r²SCAN predicts that Ca₂In₂O₅ (I4/mmm) (remark: doubtful: the k-mesh, or the interpolation on it, may be too coarse) has a shear modulus (Hill average) of 47.32 GPa, a Young's modulus (Hill average) of 120.2 GPa and a Poisson's ratio (Hill average) of 0.271. MACE-MPA-0 (machine-learned potential) predicts that Ni₃Sn₂Bi₂ (Cm) has a shear modulus (Hill average) of 32.78 GPa, a Young's modulus (Hill average) of 86.38 GPa, a Poisson's ratio (Hill average) of 0.317, a longitudinal speed of sound in a polycrystal of 3.516 km/s, a transverse speed of sound in a polycrystal of 1.819 km/s and an elastic Debye temperature of 223.7 K. PET-MAD-S 1.6 (machine-learned potential) gives SrSbBr (Fdd2) a shear modulus (Hill average) of 7.67 GPa and a Young's modulus (Hill average) of 21.10 GPa. MACE-MPA-0 (machine-learned potential) gives SrHfO₂ (R3m) a shear modulus (Hill average) of 22.94 GPa, a Young's modulus (Hill average) of 62.15 GPa, an elastic constant C11 of 116.4 GPa, an elastic constant C12 of 87.14 GPa, an elastic constant C13 of 23.85 GPa and an elastic constant C33 of 141.9 GPa. SevenNet-0 (machine-learned potential) predicts that NiW₃ (Fm-3m) has a shear modulus (Hill average) of 42.99 GPa, a Young's modulus (Hill average) of 122.9 GPa, an elastic constant C11 of 303.5 GPa, an elastic constant C12 of 281.8 GPa, an elastic constant C44 of 97.24 GPa and a Poisson's ratio (Hill average) of 0.429. CHGNet 0.3.0 (machine-learned potential) predicts that rock-salt ZnTe has a shear modulus (Hill average) of 10.34 GPa, a Young's modulus (Hill average) of 28.78 GPa, an elastic constant C11 of 55.34 GPa, an elastic constant C12 of 38.82 GPa, an elastic constant C44 of 12.02 GPa and a Poisson's ratio (Hill average) of 0.392. In experiments on ZnTe (F-43m), the shear modulus is 23.5 GPa, the Young's modulus is 61.1 GPa and the Poisson's ratio is 0.3 (isotropic average of measured elastic constants). PBE+D3(BJ) predicts that In2NP (P-4m2) has a shear modulus (Hill average) of 34.35 GPa, a Young's modulus (Hill average) of 91.09 GPa, an elastic constant C11 of 148.1 GPa, an elastic constant C12 of 44.47 GPa, an elastic constant C13 of 71.44 GPa and an elastic constant C33 of 114.7 GPa. PET-OMat-S (machine-learned potential) predicts that TaNbW2Al12 (Pmmm) has a shear modulus (Hill average) of 76.65 GPa, a Young's modulus (Hill average) of 192.5 GPa, a Poisson's ratio (Hill average) of 0.256, a longitudinal speed of sound in a polycrystal of 6.027 km/s, a transverse speed of sound in a polycrystal of 3.454 km/s and an elastic Debye temperature of 457.3 K. RPBE+D3 gives zinc-blende GaSb (F-43m) (remark: doubtful) a shear modulus (Hill average) of 28.99 GPa, a Young's modulus (Hill average) of 72.43 GPa, an elastic constant C11 of 74.82 GPa, an elastic constant C12 of 34.77 GPa, an elastic constant C44 of 37.16 GPa and a Poisson's ratio (Hill average) of 0.249. Measurements on it find a shear modulus of 34.2 GPa (isotropic average of measured elastic constants), a Young's modulus of 85 GPa (polycrystal, 298 K), a C11 of 88.5 GPa (single crystal, 298 K, adiabatic), a C12 of 40.4 GPa (cubic, 298 K), a C44 of 43.3 GPa (cubic, 298 K) and a Poisson's ratio of 0.248 (isotropic average of measured elastic constants). LDA gives Sn (Pm-3m) a shear modulus (Hill average) of 16.05 GPa, a Young's modulus (Hill average) of 44.00 GPa, an elastic constant C11 of 130.2 GPa, an elastic constant C12 of 19.67 GPa, an elastic constant C44 of 4.59 GPa and a Poisson's ratio (Hill average) of 0.370. Experimentally, Sn (I41/amd) has a Poisson's ratio of 0.36. Experimentally, Sn (tetragonal, I41/amd) has a shear modulus of 20.4 GPa (polycrystal). Experimentally, Sn (β, I41/amd) has a Young's modulus of 49.9 GPa (293 K). LDA gives B₂NP (P-6m2) (same cell size and shape as B₂NAs) (remark: doubtful) a shear modulus (Hill average) of 24.99 GPa, a Young's modulus (Hill average) of 66.94 GPa, an elastic constant C11 of 253.1 GPa, an elastic constant C12 of 231.7 GPa, an elastic constant C13 of -10.41 GPa and an elastic constant C33 of 39.75 GPa. PET-OMat-S (machine-learned potential) predicts that TaWGe2Si2 (C2) has a shear modulus (Hill average) of 96.48 GPa, a Young's modulus (Hill average) of 244.4 GPa, a Poisson's ratio (Hill average) of 0.266, a longitudinal speed of sound in a polycrystal of 5.404 km/s, a transverse speed of sound in a polycrystal of 3.050 km/s and an elastic Debye temperature of 408.6 K. PBE+D3 predicts that Al2NP (R3m) has a shear modulus (Hill average) of 57.67 GPa, a Young's modulus (Hill average) of 147.7 GPa, an elastic constant C11 of 185.0 GPa, an elastic constant C12 of 69.63 GPa, an elastic constant C13 of 56.64 GPa and an elastic constant C33 of 284.2 GPa. SevenNet-l3i5 (machine-learned potential) predicts that CuCoAl₂ (P4/mmm) (remark: doubtful: it relaxed to a cell whose proportions differ from the given one's by over 8%) has a shear modulus (Hill average) of 52.49 GPa, a Young's modulus (Hill average) of 141.3 GPa, an elastic constant C11 of 223.7 GPa, an elastic constant C12 of 125.8 GPa, an elastic constant C13 of 134.9 GPa and an elastic constant C33 of 158.5 GPa. MACE-MPA-0 (machine-learned potential) gives Ba₂RuNbO₆ (P4/mmm) a shear modulus (Hill average) of 70.69 GPa, a Young's modulus (Hill average) of 184.1 GPa, an elastic constant C11 of 256.0 GPa, an elastic constant C12 of 105.0 GPa, an elastic constant C13 of 113.8 GPa and an elastic constant C33 of 220.7 GPa. Stillinger-Weber (force field) gives ordered Cd₀.₅Hg₀.₅Te (Cm) a shear modulus (Hill average) of 17.05 GPa, a Young's modulus (Hill average) of 45.12 GPa, a Poisson's ratio (Hill average) of 0.323, a longitudinal speed of sound in a polycrystal of 3.058 km/s, a transverse speed of sound in a polycrystal of 1.564 km/s and an elastic Debye temperature of 161.3 K.